Compound & Space group & Case & lab value & Method & Remark & Average volume per atom [A^3/atom] \\
\hline
Na2ZnSiO4 & Pc & -1.2% biaxial strain in the (001) plane & unstrained Na2ZnSiO4 (Pc): volume = 12.51 Å³/atom (diffraction) & MACE-MPA-0 (machine-learned potential) & - & 13.0 \\
β-Ge$_3$N$_4$ & P6$_3$/m & P63/m before relaxation & - & PET-OMAD-S (machine-learned potential) & - & 12.4 \\
TaCu & R-3m & - & - & revPBE & - & 16.0 \\
B1 KF & - & pressure: 5 GPa & KF (Fm-3m) at ambient pressure: volume = 19.11 Å³/atom (diffraction) & GGA-PBEsol & - & 16.7 \\
hexagonal As2 Eu1 In2 & P6$_3$/mmc & +2% uniaxial deformation along [1$\bar{1}$00] & unstrained As2 Eu1 In2 (P63/mmc): volume = 27.42 Å³/atom (90 K, diffraction) & MACE-MPA-0 (machine-learned potential) & - & 28.8 \\
orthorhombic Al1 Ga2 N3 & Immm & -2% uniaxial deformation along [100] & - & PET-MAD-S 1.6 (machine-learned potential) & - & 8.9 \\
tetragonal As1 In2 Sb1 & P$\bar{4}$m2 & biaxially strained by +2% in the (001) plane & - & GGA-PBE & - & 33.6 \\
α-Ti & P63/mmc & +0.5% biaxial strain in the (0001) plane & unstrained Ti (P63/mmc): volume = 17.64 Å³/atom (diffraction) & GFN1-xTB (tight binding) & - & 18.4 \\
fluorite-type CoSi$_2$ & Fm$\bar{3}$m & +0.5% uniaxial deformation along [111] & unstrained CoSi2 (Fm-3m): volume = 12.87 Å³/atom (diffraction) & DFT-LDA & - & 12.3 \\
K3VO4 & I-42m & at 4 GPa & K3VO4 (I-42m) at ambient pressure: volume = 17.82 Å³/atom (diffraction) & GGA-PBE & - & 19.0 \\
Cs-I & - & - & volume = 110.45 Å³/atom (5 K, diffraction) & GGA-PBEsol & - & 108.3 \\
hexagonal Ge1 Pb1 Rh6 & P$\bar{6}$m2 & - & - & SevenNet-0 (machine-learned potential) & - & 15.4 \\
InGaAlP3 & P3m1 & +1% biaxial strain in the (0001) plane & - & GFN1-xTB (tight binding) & - & 23.4 \\
HfSnS4 & P2/m & -1.5% biaxial strain in the (100) plane & - & SevenNet-l3i5+D3(BJ) (machine-learned potential) & - & 21.7 \\
Pb4SnS2Te3 & C2/m & -1% biaxial strain in the (001) plane & - & DFT-LDA & - & 29.0 \\
trigonal Re1 S6 Se2 W3 & P3m1 & - & - & GFN1-xTB (tight binding) & doubtful: it relaxed to a cell whose proportions differ from the given one's by over 8% & 17.6 \\
hexagonal Ge1 Te1 & P$\bar{6}$m2 & - & Ge1 Te1 (Fm-3m): volume = 26.81 Å³/atom (diffraction) & GGA-PBEsol & - & 25.5 \\
monoclinic Cd1 P2 S6 Zn1 & C2 & biaxially strained by +1% in the (001) plane & - & PET-OMat-S+D3(BJ) (machine-learned potential) & - & 21.0 \\
tetragonal Al1 N2 Y1 & P4/mmm & - & - & rVV10 & - & 12.5 \\
monoclinic In8 S3 Se3 Te2 & Pm & biaxially strained by +1.5% in the (001) plane & - & PBE+D3(BJ) & - & 30.0 \\
rhombohedral Al1 As1 In1 P1 & R3m & biaxially strained by +1% in the (0001) plane & - & PET-OMAD-S+D3(BJ) (machine-learned potential) & - & 23.7 \\
tetragonal Cd1 S3 Zn2 & I$\bar{4}$m2 & biaxially strained by +1% in the (001) plane & - & PBE+D3(BJ) & - & 21.5 \\
rhombohedral Mg2 O6 Si1 Sn1 & R3 & +1.2% uniaxial deformation along [0001] & - & GGA-PBE & - & 10.4 \\
trigonal Mo1 S8 W1 Zr2 & P3m1 & -1.5% uniaxial deformation along [1$\bar{1}$00] & - & GFN1-xTB (tight binding) & doubtful: it relaxed to a cell whose proportions differ from the given one's by over 8% & 19.1 \\